DFT results

In2As2STe5 (R3m) was studied in HSE06 hybrid DFT, where its theoretical band gap equals 0.48 eV. HfCuNi₃Zn (#160) was studied in HSE06 hybrid DFT, where its theoretical band gap equals 0.00 eV. LiSr₂NTe (#123) was studied in PBEsol+D3 (remark: doubtful: the gap is so narrow that the bands may be crossed or inverted), where its theoretical band gap equals 0.02 eV. Within MS-PBEl, LaPt₂Zn₃ (#191) is found to have a theoretical band gap of 0.00 eV. Within HSE06 hybrid DFT, Zn₄InGaO₇ (#194) (-1.2% biaxial strain in the (0001) plane) is found to have a theoretical band gap of 2.79 eV. Measurements on Zn4InGaO7 (amorphous) find an optical gap of 2.85 eV (298 K, nominal target composition, film Zn content differs, Tauc plot). B2 PdCu (Pm-3m) (at 12 GPa) was studied in SCAN, where its theoretical band gap equals 0.00 eV. Experimentally, PdCu (Pm-3m) at ambient pressure has a band gap of 0 eV (metallic, no gap). RbLiCl₂ (#129) (+0.8% uniaxial strain along [001]) was studied in HSE06 hybrid DFT, where its theoretical band gap equals 6.09 eV. Within HISS, Mo₂AsP (#44) (on the lattice of Ta2AsP) is found to have a theoretical band gap of 0.00 eV. Within HSE06 hybrid DFT, SrMgZnSi₂ (#119) (on the lattice of SrAgZnSi2) is found to have a theoretical band gap of 0.00 eV. Within MVS, In2Ga2S5Se (C2) (-3% uniaxial strain along [100]) (remark: doubtful: the run may have ended in a false, metastable or unconverged electronic or spin state) is found to have a theoretical band gap of 1.44 eV. Within HISS, Zn₆TiO₈ (#225) is found to have a theoretical band gap of 4.34 eV. Al₂S₃ (#44) (on the lattice of Al2Se3) was studied in HSE06 hybrid DFT, where its theoretical band gap equals 3.25 eV. In the lab, unstrained Al2S3 (P61) shows a band gap of 4.1 eV.